DFT results

When Er1 Ir2 Si2 (I4/mmm) is measured, the ordered moment is 8.76 μB (for Er, neutron diffraction and Mössbauer study).
Task: estimate the r²SCAN result for Er1 Ir2 Si2 [I4/mmm].
Answer: spin polarisation near the Fermi level -55.08 % and largest spin moment on one atom 2.841 μB

Q: What does HSE06 give for Li substituting for Ag (13-fold site) in BaMg2Ag4Zn [R-3m] (1 in 16)?
A: The density of states within about 0.4 eV of the Fermi level is 0.381 states/eV per atom.

Task: estimate the HSE12s result for Cd2 K4 Pb1 Sn1 [Amm2].
Answer: computed band gap 0.20 eV

Q: What does HSE06 give for neutral antisite germanium on the silicon sublattice (next to 1 Ge and 3 Si) in Ge1 Si3 [Pmm2] (calculated in a cell of 32 atoms)?
A: The computed widest gap near the Fermi level is 0.750 eV and the computed gap between filled and empty levels is 0.750 eV.

Q: What does HSE03 give for Al substituting for In in Ni3In [P63/mmc] (1 in 6)?
A: The density of states within about 0.4 eV of the Fermi level is 0.405 states/eV per atom, the spin polarisation near the Fermi level is -35.60 % and the largest spin moment on one atom is 0.690 μB.

Q: What does AM05 give for a substitutional cobalt impurity at the aluminum site in fluorite-type PtAl2 [Fm-3m] (1/16 substitution)?
A: The density of states within about 0.4 eV of the Fermi level is 0.475 states/eV per atom, the spin polarisation near the Fermi level is -14.26 %, the net spin moment of the cell is 0.901 μB and the largest spin moment on one atom is 1.091 μB.

Q: What does PET-MAD-S 1.6 (machine-learned potential) give for Ga4 La1 Ti2 [I4/mmm]?
A: The elastic constant C44 is 35.35 GPa and the Poisson's ratio (Hill average) is 0.269.

Task: estimate the PBEsol+SOC result for a substitutional mercury impurity at the aluminum site in Al1 Ir7 [Fm-3m] (1/4 substitution).
Answer: substitution energy 3.31 eV

Task: estimate the r²SCAN+D4 result for Si substituting for As (site 3 of 3) in In6AlPAs6 [Imm2] (1 in 12).
Answer: computed gap between filled and empty levels 0.000 eV

Task: estimate the r²SCAN-L result for neutral antisite magnesium on the silver sublattice (site 2 of 5) in Ag12 Mg1 Sn3 [P4/mmm] (32-site supercell, all Δμ = 0 relative to the elemental phases) (remark: doubtful: it includes the strain energy of another functional's geometry).
Answer: formation energy -0.41 eV

Task: estimate the r²SCAN+SOC result for the (10-10) surface of Zr6PdSe2 [P-62m] (19.3 Å film).
Answer: density of states within about 0.2 eV of the Fermi level 0.805 states/eV per atom

Task: estimate the PBEsol result for As1 La1 Ni1 Rh1 Sn1 [P4/nmm].
Answer: lowest optical phonon at the zone centre (negative if imaginary) -46.86 cm⁻¹

Task: estimate the PBEsol+SOC result for a substitutional gallium impurity at the silicon site in Co3 Si1 [P63/mmc] (1/6 substitution).
Answer: density of states within about 0.4 eV of the Fermi level 1.365 states/eV per atom, net spin moment of the cell 18.64 μB, largest spin moment on one atom 1.085 μB and largest orbital moment on one atom, in size 0.048 μB

Q: What does MVS give for the (001) face of C3 Hf2 Nb1 [I4/mmm] (13.6 Å thick layer)?
A: The work function is 3.40 eV.

Task: estimate the PET-OMAD-S+D3(BJ) (machine-learned potential) result for Br5 I1 In2 K2 [P1] (remark: doubtful: it relaxed to a cell whose proportions differ from the given one's by over 8%).
Answer: shear modulus (Hill average) 5.27 GPa, Young's modulus (Hill average) 14.50 GPa, highest zone-centre vibration of the computed cell 167.6 cm⁻¹, energy of mixing from KInI3 and KInBr3 in the R3 structure 3.211 meV/atom, Poisson's ratio (Hill average) 0.375 and longitudinal speed of sound in a polycrystal 2.546 km/s

Q: What does PBEsol give for Co4FePtNi12 [P-1]?
A: The volume is 10.7 Å³/atom.

Q: What does PBEsol give for a neutral carbon interstitial in Sn1 Te8 Ti4 [R-3m] (calculated in a cell of 26 atoms) (remark: doubtful)?
A: The net spin moment of the cell is 0.217 μB and the largest spin moment on one atom is 0.067 μB.

Task: estimate the r²SCAN result for Sn3SiSeO7 [C2].
Answer: mean electron effective mass 0.26 m_e

Q: What does vdW-DF-cx give for a sheet of I6 Pb5 S2 [C2/m] (N = 3 layers)?
A: The electron affinity is 4.09 eV.

Task: estimate the r²SCAN result for Sn3P2Se6 [P-3] (remark: doubtful: the gap is so narrow that the bands may be crossed or inverted).
Answer: computed band gap 0.13 eV

Q: What does r²SCAN give for the (001) surface of V3Mo [Cmcm] (6.4 Å film)?
A: The mean distance to the nearest neighbour is 2.566 Å, the distance between the film's outermost nuclei is 4.301 Å and the shortest distance between two atoms is 2.554 Å.

Task: estimate the PBEsol result for a (0001) film of Co2 Y3 (ca. 12 Å thick, outermost yttrium exchanged for erbium).
Answer: work function 2.54 eV

Task: estimate the HISS result for F2 Ra1 [Fm-3m].
Answer: longitudinal speed of sound in a polycrystal 3.594 km/s, transverse speed of sound in a polycrystal 1.869 km/s and elastic Debye temperature 223.4 K

Q: What does PET-OMat-S (machine-learned potential) give for Ge substituting for Sn (site 1 of 3) in Sn3Si11C2 [P3m1] (1 in 9)?
A: The substitution energy is -0.86 eV.